Simulation summary

Br2 Ca2 S1 [P63/mmc] by r2SCAN+rVV10 -> energy of formation -2.3 eV/atom
Al1 Mg1 O5 P1 [C2/m] by r2SCAN -> energy of formation -2.9 eV/atom; vs experimental value: Al1 Mg1 O5 P1 (phase not stated): formation enthalpy -2405 kJ/mol
Be3 K2 S4 [Ibam], without spin polarization by PBE -> energy of formation -1.1 eV/atom
Cl3 Cs1 Hg1 [P4/mmm] by r2SCAN+rVV10 -> energy of formation -1.5 eV/atom
GdCmO3 [P3m1] by r2SCAN -> energy of formation -3.6 eV/atom
rock-salt strontia [Fm-3m] by r2SCAN -> energy of formation -3.0 eV/atom; vs experimental value: formation enthalpy -141 kcal/mol (rock salt)
RbPO3 (rubidium metaphosphate) [P21/c] by r2SCAN -> energy of formation -2.4 eV/atom; vs experimental value: formation enthalpy -1237 kJ/mol (298.15 K, National Bureau of Standards evaluation of decomposition pressures)
Cr1 Li1 Mn2 O4 [Imma] by r2SCAN+U -> energy of formation -2.1 eV/atom
211 MAX phase Ta2AlC, without spin polarization by r2SCAN -> energy of formation -0.6 eV/atom
KNbWO6 [Cm] by r2SCAN -> energy of formation -2.6 eV/atom
Fe1 Mn1 O3 [R3] by r2SCAN+U -> energy of formation -1.8 eV/atom
Mo2FeB2 (molybdenum iron boride) [Immm] by r2SCAN -> energy of formation -0.4 eV/atom
Ga1 In1 S3 [Cmc21] by PBE -> energy of formation -0.6 eV/atom
Zr5Sb3 [P63/mcm], no spin by r2SCAN -> energy of formation -0.8 eV/atom
Mn1 O3 Rb2 [C2/c] by PBE+U -> energy of formation -1.7 eV/atom
Fe1 Os1 V2 [Fm-3m] by r2SCAN -> energy of formation -0.2 eV/atom